Task: estimate the HSE06@PBE result for PbAl2ZrO6 (R32).
Answer: calculated electronic band gap 3.7 eV

Task: estimate the HSE06@PBE result for Hg1 Mg1 Se2 (Pm) (ε_biax = -0.5% in the (001) plane).
Answer: calculated electronic band gap 1.3 eV

Task: estimate the HSE06@PBE result for Ba4GaTaO8 (C2/m) (+3.6% uniaxial strain along [100]).
Answer: calculated electronic band gap 5.0 eV

Measurements on AgO4I (I41/a) find a band gap of 1.69 eV (direct).
Q: What does revPBE+D3(BJ) give for AgO4I (I-42m)?
A: The calculated electronic band gap is 0.3 eV.

When NaBr (Fm-3m) at ambient pressure is measured, the band gap is 7.7 eV (single crystal).
Task: estimate the GW (G0W0 from LDA) result for B1 sodium bromide (under an applied pressure of 3 GPa).
Answer: calculated electronic band gap 6.9 eV

Task: estimate the LDA result for Ga4 S1 Se3 (P3m1).
Answer: calculated electronic band gap 0.9 eV

Task: estimate the HSE06@PBE result for C8 Pb1 Si7 (P3m1).
Answer: calculated electronic band gap 0.9 eV

Q: What does PBE give for Nb2 O6 Pb1 Sr1 (P4/mmm) (-2% strain applied along the [001] axis)?
A: The calculated electronic band gap is 0.0 eV.

As measured, Mo0.5W0.5Se2 (monolayer, P63/mmc) has an optical gap of 1.57 eV (monolayer, 300 K, photoluminescence).
Q: What does HSE06@PBE give for MoWSe4 (P-6m2)?
A: The calculated electronic band gap is 1.3 eV.

Q: What does HSE06 give for a free-standing 2D crystal of germanium selenide?
A: The calculated electronic band gap is 3.0 eV.

Q: What does GLLB-SC give for Ge2 Sb1 Sc1 Te5 (P3m1) (ε_biax = +3% in the (0001) plane)?
A: The calculated electronic band gap is 0.6 eV.

Task: estimate the PBE0 result for TiSiC2 (R3m).
Answer: calculated electronic band gap 2.9 eV